When orthorhombic ordered Cs0.5Rb0.5LiZnO2 in C222 is calculated with DSH, the calculated band gap is 5.74 eV. We ran DFT (PBEsol) on triclinic Bi3SbO8 in P-1 and found that its volume is 13.6 Å³/atom. We ran DFT (LDA) on rhombohedral BaHfSb2 in R-3m (at the lattice parameters of BaHfAs2) and found that its density of states within about 0.2 eV of the Fermi level is 0.238 states/eV per atom and its mean Fermi velocity is 6.411 10⁵ m/s. We ran HISS+SOC on tetragonal Cs2SnCl2I2 in I4/mmm (+1.6% equibiaxial strain in (100)) and found that its volume is 44.2 Å³/atom. When orthorhombic La2AgMg in Amm2 is calculated with DFT (r2SCAN), the calculated band gap is 0.00 eV. When tetragonal Mg2LaPtGa in I4mm is calculated with AM05 (remark: doubtful: it includes the strain energy of another functional's geometry), the formation energy is -0.60 eV/atom. When TaGe2 in P4/nmm is calculated with PET-OMAD-S (machine-learned potential), the volume is 16.6 Å³/atom. As measured, TaGe2 (P6222) has a volume of 15.79 Å³/atom (diffraction). When monoclinic ordered Cs0.5Rb0.5Al0.5Ga0.5S2 in C2 is calculated with DFT (r2SCAN), the density is 3.049 g/cm³, the mean distance to the nearest neighbour is 2.601 Å, the lattice constant a is 7.466 Å, the lattice constant b is 12.06 Å, the lattice constant c is 5.821 Å and the β of the conventional cell is 112.9 °. When tetragonal Zn2GaPN4 in I-4 is calculated with PET-MAD-S 1.6 (machine-learned potential), the elastic constant C44 is 155.7 GPa, the Poisson's ratio (Hill average) is 0.261, the longitudinal speed of sound in a polycrystal is 7.680 km/s, the transverse speed of sound in a polycrystal is 4.370 km/s and the elastic Debye temperature is 658.6 K. When tetragonal YAg3Ge in P4mm is calculated with hybrid DFT (HSE06) (remark: without LO-TO splitting), the highest zone-center phonon is 219 cm-1. We ran HSE12s on monoclinic NaSbS in P21/m and found that its calculated smallest direct gap is 0.163 eV. When Mg5CdZn2O8 in P4/mmm (at 10 GPa) is calculated with DFT (PBEsol) (remark: without LO-TO splitting), the highest zone-center phonon is 679 cm-1. We ran DFT (LDA) on trigonal TaCrSiC3 in P3m1 and found that its density of states within about 0.2 eV of the Fermi level is 0.481 states/eV per atom, its spin polarisation near the Fermi level is 38.29 % and its largest spin moment on one atom is 1.551 μB. We ran DFT (PBEsol) on tetragonal NbMoVCrC2 in P4mm and found that its volume is 11.3 Å³/atom. When monoclinic ordered Hf0.5Ti0.5Te2 in P2/m (P = 3 GPa) is calculated with r²SCAN+D3(BJ), the lattice constant a is 6.377 Å, the lattice constant b is 3.796 Å, the lattice constant c is 6.599 Å, the density is 7.658 g/cm³, the mean distance to the nearest neighbour is 2.772 Å and the shortest distance from Ti to its first shell of neighbours is 2.755 Å. In experiments on Hf0.5Ti0.5Te2 (P2/m), c = 6.578 Å (X-ray diffraction, on the paper's own axes). We ran PET-OMAD-S (machine-learned potential) on cubic Ca3MgO in Pm-3m and found that its volume is 23.6 Å³/atom.